Calculated properties

| Formula | Space group | expt. | Method | Result |
|---|---|---|---|---|
| rhombohedral Cr1 F6 Fe1 | R-3 | - | DFT-HSE06 | magnetic moment 0.2 μB per atom |
| NiMn2NbO6 | P1 | - | DFT-r2SCAN | magnetic moment 0.0 μB per atom |
| rock-salt rubidium fluoride | Fm-3m | - | r²SCAN+rVV10 | magnetic moment 0.0 μB per atom |
| tetragonal Ba1 Ni2 O2 | I4<sub>1</sub>/amd | - | a test of r²SCAN's magnetic order (no splitting calculated) | mean altermagnetic splitting in HSE06 0.000 eV |
| trigonal H6 Sr1 Y2 | P-3m1 | - | DFT-r2SCAN | magnetic moment 0.0 μB per atom |
| CoNiBe4 | P4/mmm | - | DFT-r2SCAN | density 5.08 g/cm³; cohesive energy 4.36 eV/atom; states at Fermi level 0.25 per eV per atom |
| hexagonal C9 La1 | P6/mmm | - | DFT-r2SCAN | formation energy -0.1 eV per atom |
| AgBe2AlTe4 | I-4 | - | DFT-HSE06 | formation energy -0.5 eV per atom |
| Y2Pt2Pb | P4/mbm | - | DFT-PBE | formation energy -1.0 eV per atom |
| Zn2SnS4 | I-42m | - | r²SCAN+rVV10 | calculated least direct gap 2.13 eV |
| orthorhombic Cs1 Mn1 Se3 Y1 | Cmcm | - | DFT-r2SCAN | density 4.56 g/cm³; energy above competing phases -9 meV/atom; cohesive energy 4.30 eV/atom |
| orthorhombic C2 Co1 O1 Sc4 | Pmma | - | DFT-r2SCAN | volume 14 Å³ per atom |
| rhombohedral Co1 H6 Sc1 | R-3m | - | DFT-PBEsol | volume 6 Å³ per atom |
| trigonal Bi2 Ca1 Mg2 | P-3m1 | - | DFT-HSE06 | calculated least direct gap 1.09 eV |
| monoclinic C1 Cl1 Y1 | P2<sub>1</sub>/c | - | r²SCAN+rVV10 | density 3.78 g/cm³; energy above competing phases 55 meV/atom; cohesive energy 5.96 eV/atom; states at Fermi level 0.23 per eV per atom |
| LiCuP2N4 | I-4 | - | derived from r²SCAN and from AFQMC on cohesion (with the RPA's size correction) | cohesive energy by AFQMC per volume 0.487 eV/Å³ |
| monoclinic Fe1 Nb1 Sc1 Si2 | C2/m | - | DFT-r2SCAN | magnetic moment 0.0 μB per atom |
| orthorhombic O5 P1 V2 | Fddd | VP0.5O2.5 (alloy, C2/c): saturation moment per atom = 0.0775 μB (2 K, magnetisation) | DFT-PBE | magnetic moment 0.0 μB per atom |
| Mn3W2Br12 | C2/m | - | r²SCAN+U+rVV10 | formation energy -0.9 eV per atom |
| Mn2NbN2H | P63/mmc | - | DFT-PBE | volume 9 Å³ per atom |
| BiAuI4 | P2/m | - | DFT-PBE | volume 44 Å³ per atom |
| orthorhombic Cl6 Hg1 Rb1 Rh1 | Imma | - | r²SCAN+rVV10 | density 3.92 g/cm³; energy above competing phases 113 meV/atom; cohesive energy 2.82 eV/atom |
| Mn9Ga7Ge4 | P4mm | - | DFT-r2SCAN | formation energy -0.1 eV per atom |
| trigonal Ba2 Bi2 Sr1 | P-3m1 | - | r²SCAN+rVV10 | volume 44 Å³ per atom |
| hexagonal Ca1 Ni3 Sn2 | P-62m | - | DFT-r2SCAN | formation energy -0.4 eV per atom |
| K2B12H12 | Fm-3 | - | DFT-r2SCAN | formation energy -0.4 eV per atom |
| monoclinic Au1 In1 K4 Sn3 | Cc | - | DFT-PBE | density 4.07 g/cm³; energy above competing phases -22 meV/atom; cohesive energy 2.36 eV/atom |
| rhombohedral Mg2 Ru4 Sb1 Sn1 | R-3m | - | DFT-r2SCAN | magnetic moment 0.0 μB per atom |
| monoclinic Mg1 Na6 O16 S4 | P2<sub>1</sub>/c | - | r²SCAN+rVV10 | formation energy -2.1 eV per atom |
| InTaO4 | Cmcm | - | DFT-PBE | calculated least direct gap 3.17 eV |
| tetragonal lithium amide | - | formation enthalpy = -179.6 kJ/mol | DFT-PBE | formation energy -0.5 eV per atom |
| tetragonal Cl1 Co1 Li1 Se1 | P4/nmm | - | r²SCAN+rVV10 | magnetic moment 0.0 μB per atom |